First-principles data

compound, symmetry, system, observed, method, remark, result
ordered Mg0.5Zn0.5O, "P4/mmm, no. 123", "biaxial ε∥ = +0.75%, (001) plane", -, DFT-PBEsol, without LO-TO splitting, highest phonon wavenumber at q = 0 (without LO–TO splitting) 507 cm⁻¹
C1 Cl1 La1 N2, "P21/m, no. 11", "biaxial ε∥ = +4.5%, (001) plane", -, optB88-vdW, -, CBM effective mass 3.57 m0
C1 Nb3 S2, "P-3m1, no. 164", at 12 gigapascals, -, DFT-PBEsol, -, V/N 13.3 A^3/atom
Al1 N3 Sc2, "Immm, no. 71", "ε_biax = +3% in the (001) plane, all other strains zero", -, DFT (r2SCAN), -, hole effective mass mh* harmonically averaged over directions 0.448 m0; strain energy Es 30.16 meV/atom; avg. in-plane stress (+ = tension) 14.82 GPa
Al3 N8 Ta3, "R-3m, no. 166", -, -, DFT-PBE, -, V/N 11.0 A^3/atom
β-Si3N4, -, -, -, DFT-PBEsol, -, relative total energy (Fd-3m phase taken as zero) -77.69 meV/atom
β-Ga2O3, "C2/m, no. 12", "biaxial ε∥ = +3%, (001) plane", -, MACE-MPA-0+D3(BJ) (machine-learned potential), -, strain energy Es 18.85 meV/atom; avg. in-plane stress (+ = tension) 9.079 GPa
Hf3SnO8, P-3m1, -, -, PBE+D3(BJ), -, calculated band-gap energy 2.27 eV
Ru1 Si1 Zr1, "P-62m, no. 189", at 6 gigapascals, -, DFT-PBE, doubtful, DOS near EF (about ±0.2 eV) 0.431 states/eV per atom
Hf2 O8 Ti1 V1, "Pmm2, no. 25", -, -, DFT-PBEsol, -, largest local magnetic moment (spin contribution) 0.823 μB
ordered InTe0.125S0.125Se0.75, "R3m, no. 160", "biaxial ε∥ = -1%, (0001) plane", -, PBEsol+D3(BJ), -, CBM effective mass 0.08 m0
2H-SiC, -, "biaxial ε∥ = -1.5%, (0001) plane", -, DFT (r2SCAN), -, lattice strain perpendicular to the (0001) planes 0.267 %
Se1 Zn1, "P6222, no. 180", -, "Se1 Zn1 (zinc blende, F-43m): highest zone-centre phonon 205 cm⁻¹ (powder, 300 K, Raman scattering)", PBE+D3(BJ), without LO-TO splitting, highest phonon wavenumber at q = 0 (without LO–TO splitting) 240 cm⁻¹
Al1 Fe1 O6 Sr2, "P4/mmm, no. 123", -, -, rVV10, -, DOS near EF (about ±0.2 eV) 0.260 states/eV per atom; electron spin polarization in an energy window around EF -25.94 %; largest local magnetic moment (spin contribution) 2.369 μB
Co3 Fe1 Mn1 Ni3, "R-3m, no. 166", "biaxial ε∥ = +1.5%, (0001) plane", -, DFT-PBEsol, -, net spin moment 1.43 Bohr magnetons per atom
Sr2HfSnO6, I4/m, -3% uniaxial strain along [110], -, DFT (r2SCAN), doubtful, CBM effective mass 0.40 m0
Co3 Fe2 Pt1, "Cmmm, no. 65", -, -, PET-OMat-S (machine-learned potential), without LO-TO splitting, highest phonon wavenumber at q = 0 (without LO–TO splitting) 273 cm⁻¹
Li1 Mn8 O13, "R-3, no. 148", -, -, PBE+U, -, length of lattice vector a 7.816 Å; c 14.22 Å
Ba5 Mo1 O15 V4, "Cmmm, no. 65", -, -, PBE+U, -, V/N 13.1 A^3/atom
ordered In0.75Ga0.25N, "Amm2, no. 38", -, -, PET-OMat-S (machine-learned potential), -, heat of formation -0.06 eV per atom
PbSiGe2, P-4m2, -, -, MACE-MPA-0 (machine-learned potential), -, K0 45 GPa
ordered Zr0.5Ti0.5N, "P4/mmm, no. 123", "ε_[001] = -1.5%, uniaxial", -, DFT-PBEsol, -, V/N 10.6 A^3/atom
As1 O6 Pb2 Ta1, "Pmm2, no. 25", constrained to the Pb2SbTaO6 lattice, -, DFT (r2SCAN), -, calculated band-gap energy 0.92 eV
C2 N3 Ti5, "I4/mmm, no. 139", "biaxial ε∥ = -0.5%, (110) plane", -, DFT-PBEsol, -, V/N 9.4 A^3/atom